Calculated properties

formula; space group; case; functional; remark; result; lab value
SnSi4C5; P3m1; +2% strain along the [0001] axis, no transverse cell relaxation; GFN1-xTB (tight binding); -; "energy relative to the unstrained structure 5.973 meV/atom; σ (uniaxial, tension positive) 8.056 GPa"; -
LaTa3O9; C2/m; +1.6% uniaxial strain along [001], other dimensions held; PBE; -; calculated band gap 2.31 eV; unstrained LaTa3O9 (perovskite): band gap 3.87 eV
TiFeTe4; P2/m; -; HSE03; -; net magnetization 0.00 Bohr magnetons per atom; -
CdI2; -; sheet, -1.5% in-plane biaxial strain; HSE06@PBE; -; calculated band gap 3.29 eV; -
hexagonal ZnSe; -; -; PBE+D3(BJ); -; cell volume per atom 22.7 Å³ per atom; volume 22.39 Å³/atom (diffraction)
W2GeSi3; Amm2; (100) biaxial strain, ε = -3%; PET-OMAD-S (machine-learned potential); -; cell volume per atom 13.1 Å³ per atom; -
FeBSe3; R-3c; -; PBE; doubtful; "ρ_calc 5.986 g/cm^3; average nearest-neighbor distance ⟨d_NN⟩ 2.041 Å; unit-cell edge length a 5.907 Å; unit-cell parameter c 16.72 Å; mean first-shell distance at the Se site 1.946 Å"; -
Ag; Cmcm; -; PBEsol; -; "DOS within ~0.2 eV of E_F 0.250 states/eV per atom; Fermi velocity averaged over the Fermi surface 12.81 10⁵ m/s"; -
Ga4TeSeS2; -; sheet, +4% in-plane biaxial strain; PBE0@PBE; doubtful; ionization potential (IP) 6.77 eV; -
MoTe2; -; sheet, uniaxial strain of -0.75% in the sheet plane, transverse to the shortest primitive vector; PBE; -; "energy relative to the unstrained structure 0.292 meV/atom; uniaxial membrane stress (negative in compression) -0.534 N/m"; -
Ga8PAs7; Cm; +3.6% shear deformation between [001] and [010]; PBE+D3(BJ); -; calculated direct band gap 0.174 eV; -
ZnTeO4; P2/c; -; CHGNet 0.3.0 (machine-learned potential); -; cell volume per atom 11.6 Å³ per atom; -
GaP; P63mc; on the lattice of InP; PBE; -; minimum optical phonon frequency ω_min at the Γ point (imaginary modes negative) 80.32 cm⁻¹; -
TaW; Cmm2; -; PBEsol; -; cell volume per atom 16.6 Å³ per atom; -
SbNbO4; Pna21; -0.5% biaxial strain in the (001) plane; r2SCAN; -; distance from Sb to its farthest first-shell neighbor 2.500 Å; -
Fe2NiZn; P4/mmm; -; PBEsol; -; "DOS within ~0.2 eV of E_F 0.658 states/eV per atom; Fermi velocity averaged over the Fermi surface 3.720 10⁵ m/s; spin polarization ratio near the Fermi energy -32.27 %; maximum atom-resolved spin moment 2.412 μB"; -